According to DFT-HSE06, MgCaS2 (R-3m, No. 166) has a calculated band gap of 3.77 eV.
At the DFT-HSE06 level, Sn2Sc2O7 (P21/m, No. 11) shows a calculated band gap of 3.08 eV.
At the DFT-HSE06 level, TiMgBi2O6 (Pc, No. 7) shows a calculated band gap of 3.73 eV.
According to PBE0, Zr7AgO16 (P1, No. 1) has a calculated band gap of 3.03 eV.
At the DFT-r2SCAN level, Cu3Sc (I4/mmm, No. 139) shows a calculated band gap of 0.00 eV.
According to PBE0, CuCaBa4Si8B4O28 (Fmm2, No. 42) has a calculated band gap of 5.23 eV.
At the DFT-r2SCAN level, garnet-type Y2Sr3Ge3O12 shows a calculated band gap of 3.89 eV.
At the DFT-HSE06 level, Cd2MgTe2S (Imm2, No. 44) shows a calculated band gap of 1.90 eV.
At the DFT-HSE06 level, Ba3Si4P6 (P21/m, No. 11) shows a calculated band gap of 1.05 eV.
According to DFT-HSE06, Mg31NbC48 (Cm) has a calculated band gap of 1.28 eV.
At the DFT-HSE06 level, NaMoO6As (Pna21, No. 33) shows a calculated band gap of 4.14 eV.
At the DFT-HSE06 level, Al10ZnO16 (Cm, No. 8) shows a calculated band gap of 5.18 eV.
According to DFT (LDA), ZnTi4Ge7 (I-4m2, No. 119) has a calculated band gap of 0.00 eV.
According to DFT-HSE06, inverse perovskite Sr3GeO (Pnma, No. 62) has a calculated band gap of 0.73 eV.
According to DFT-HSE06, ScBiO4 (P2/c, No. 13) has a calculated band gap of 2.79 eV.
According to DFT-HSE06, BiBa6P3 (P21/m, No. 11) has a calculated band gap of 0.95 eV.
According to DFT-r2SCAN, TiSrO3 (R-3, No. 148) has a calculated band gap of 4.13 eV. Measurements on TiSrO3 (perovskite, Pm-3m) find a band gap of 3.3 eV.
According to G0W0 with spin-orbit coupling, InBi3S6 (R3m, No. 160) has a calculated band gap of 0.92 eV.
According to DFT-HSE06, cubic Zn3N2 has a calculated band gap of 0.88 eV. In the lab, Zn3N2 (cubic anti-bixbyite, Ia-3) shows an optical gap of 1.31 eV (film, optical transmittance and reflectance).
According to r2SCAN+rVV10, SnLa3O6 (R-3, No. 148) has a calculated band gap of 2.47 eV.
At the DFT-HSE06 level, SnPt24Ca7O48 (Cmmm, No. 65) shows a calculated band gap of 0.00 eV.
At the G0W0 with spin-orbit coupling level, YScO3 (Pnma) shows a calculated band gap of 7.12 eV. When YScO3 (phase not stated) is measured, the band gap is 5.8 eV (film, co-sputtered on Ge).
At the DFT-HSE06 level, TlLiTe (P4/nmm, No. 129) shows a calculated band gap of 1.35 eV.
According to HSE06+D3, GaHg2CuTe4 (Pmn21, No. 31) has a calculated band gap of 0.81 eV.